Calculated properties

TaCoSi2 [P4/nmm] by DFT (r2SCAN) => formation energy from the elements -0.39 eV atom⁻¹
InWN3 [P2_1] by DFT (r2SCAN) => formation energy from the elements -0.15 eV atom⁻¹
MgTe [I-43m] by r²SCAN+rVV10 => formation energy from the elements -0.87 eV atom⁻¹; vs observed: MgTe (P63mc): formation enthalpy -208 kJ/mol (powder, tabulated experimental enthalpy)
Nb2Cr4C3 [Amm2] by DFT (r2SCAN) => formation energy from the elements -0.07 eV atom⁻¹
Bi8IrO15 [P1] by DFT (r2SCAN) => formation energy from the elements -1.13 eV atom⁻¹
ordered Sn0.5Ge0.25Si0.25 [R3m] by DFT (r2SCAN) => formation energy from the elements 0.08 eV atom⁻¹
BeGeN2 [Pna2_1] by DFT (r2SCAN) => formation energy from the elements -0.76 eV atom⁻¹
Hg2Se [P-3m1] by r²SCAN+rVV10 => formation energy from the elements -0.09 eV atom⁻¹
Bi2SnS5 [C2/m] by r²SCAN+rVV10 => formation energy from the elements -0.45 eV atom⁻¹
vanadium pentoxide [P2_1/m] by r²SCAN+U+rVV10 => formation energy from the elements -2.24 eV atom⁻¹; vs observed: V2O5 (Pmmn): formation enthalpy -1551 kJ/mol (powder, 298 K, standard enthalpy quoted from the CRC Handbook)
ScNbTcIn [I-4m2] by DFT (r2SCAN) => formation energy from the elements 0.13 eV atom⁻¹
Bi4As2S3 [P3m1] by r²SCAN+rVV10 => formation energy from the elements -0.23 eV atom⁻¹
Li2IrTeSe5 [Cmmm] by DFT (r2SCAN) => formation energy from the elements -0.39 eV atom⁻¹
Li2Mg2Rh2B [I4/mmm] by DFT (r2SCAN) => formation energy from the elements -0.23 eV atom⁻¹
indium monosulfide [P6_3/mmc] by r²SCAN+rVV10 => formation energy from the elements -0.69 eV atom⁻¹; vs observed: InS (Pnnm): formation enthalpy -133.9 kJ/mol (298 K)
Al2RuO5 [C2/c] by r²SCAN+U => formation energy from the elements -2.48 eV atom⁻¹
Ba2Sb2Te3 [R-3m] by rev-vdW-DF2 => formation energy from the elements -0.94 eV atom⁻¹
BaSnRuO5 [P-6m2] by DFT (r2SCAN) => formation energy from the elements -1.93 eV atom⁻¹
KMn3Fe2O8(OH)3 [Cmc2_1] by r²SCAN+U => formation energy from the elements -1.66 eV atom⁻¹
Ni3ZrO5 [Pca21] by r²SCAN+U => formation energy from the elements -2.06 eV atom⁻¹
RbBa5Nb2Te10 [I422] by DFT (r2SCAN) => formation energy from the elements -1.38 eV atom⁻¹
LiCaP [P4/nmm] by LAK => formation energy from the elements -1.13 eV atom⁻¹
Cr5In3Si2 [P-1] by DFT (r2SCAN) => formation energy from the elements -0.03 eV atom⁻¹
ordered Ge0.5Si0.5Se2 [P2_1/c] by r²SCAN+rVV10 => formation energy from the elements -0.40 eV atom⁻¹
Ni3Pd11Sb2 [C2/m] by DFT (r2SCAN) => formation energy from the elements -0.20 eV atom⁻¹
Y2Al [P6_3/mmc] by DFT (r2SCAN) => formation energy from the elements -0.32 eV atom⁻¹
Gd2SnO5 [Cm] by r²SCAN+rVV10 => formation energy from the elements -3.07 eV atom⁻¹
Y2Ni2O5 [Pna2_1] by r²SCAN+U => formation energy from the elements -2.62 eV atom⁻¹
FeSn2Ge [Cmcm] by DFT (r2SCAN) => formation energy from the elements 0.07 eV atom⁻¹
Fe3VS4 [P63mc] by r²SCAN+rVV10 => formation energy from the elements -0.73 eV atom⁻¹
Hf2Mn4Zn3C3 [C2/c] by DFT (r2SCAN) => formation energy from the elements -0.35 eV atom⁻¹
Cu2Be [Fd-3m] by DFT (r2SCAN) => formation energy from the elements 0.00 eV atom⁻¹